Calculated properties

## Ga2TeSe in R3m, biaxially strained by -3.6% in the (0001) plane
HSE06@PBE results
calculated band gap: 1.2 eV
experimental value: GaTe0.5Se0.5 (alloy, monoclinic, C2/m): band gap = 1.8 eV (nanostructure, photoluminescence)

## ZrSiC2 in P6_3mc
SevenNet-0 (machine-learned potential) results
volume: 13 Å³ per atom

## TaNbVSi6 in P2
PBE results
remark: doubtful: the k-mesh, or the interpolation on it, may be too coarse
density of states within about 0.2 eV of the Fermi level: 0.435 states/eV per atom

## beta-BaZn2P2
PW91 results
energy of formation: -0.8 eV per atom

## Zr2S3Se, two-dimensional (2D) nanosheet, cell parameters taken from Sn2S3Se
r2SCAN results
remark: doubtful
electron affinity: 5.3 eV

## Mn3CoNi4 in Cmmm, biaxially strained by +1.6% in the (001) plane
PBE results
remark: doubtful
net moment: 1.8 μB per atom

## MoVS4 in P-6m2, biaxially strained by +1% in the (0001) plane
rev-vdW-DF2 results
net moment: 0.1 μB per atom

## Na2TaNbO6 in R3, biaxially strained by +3% in the (0001) plane
r2SCAN results
energy relative to the unstrained cell: 16.96 meV/atom
mean in-plane stress, positive in tension: 7.102 GPa

## GeSb2S2Te2 in R3m, +2% biaxial strain in the (0001) plane
LDA results
calculated smallest direct gap: 0.536 eV

## Ca3Hf3Al2C2 in P-4m2, uniaxial strain ε = +1% along [110]
MACE-MPA-0 (machine-learned potential) results
energy relative to the unstrained cell: 0.964 meV/atom
uniaxial stress, positive in tension: 1.511 GPa

## SnWN2Se2 in P4mm
PBE+D3(BJ) results
volume: 18 Å³ per atom

## In3AlP3As in P3m1
PBEsol results
lowest optical phonon at the zone centre (negative if imaginary): 39.55 cm⁻¹

## alpha-Si3N4 in P31c, -1.5% uniaxial strain along [0001]
PW91 results
mean electron mass: 0.67 electron masses
experimental value: Si3N4 (amorphous): electron mass = 0.5 m_e (film, approximate value)

## PdS2 in P6_3/mmc
PBE results
remark: doubtful: it includes the strain energy of another functional's geometry
energy of formation: 0.1 eV per atom
experimental value: PdS2 (Pbca): formation enthalpy = -18.7 kcal/mol (298 K)

## Ta2VSi6 in C222
r²SCAN+rVV10 results
remark: doubtful: it includes the strain energy of another functional's geometry
energy of formation: -0.5 eV per atom

## WMo2ReS8 in Pmm2, uniaxially strained by +1.5% along [001], zero transverse strain
optB88-vdW results
remark: doubtful: the average over energy may be far from the value at the Fermi level itself, and can even change the other way
density of states within about 0.4 eV of the Fermi level: 0.236 states/eV per atom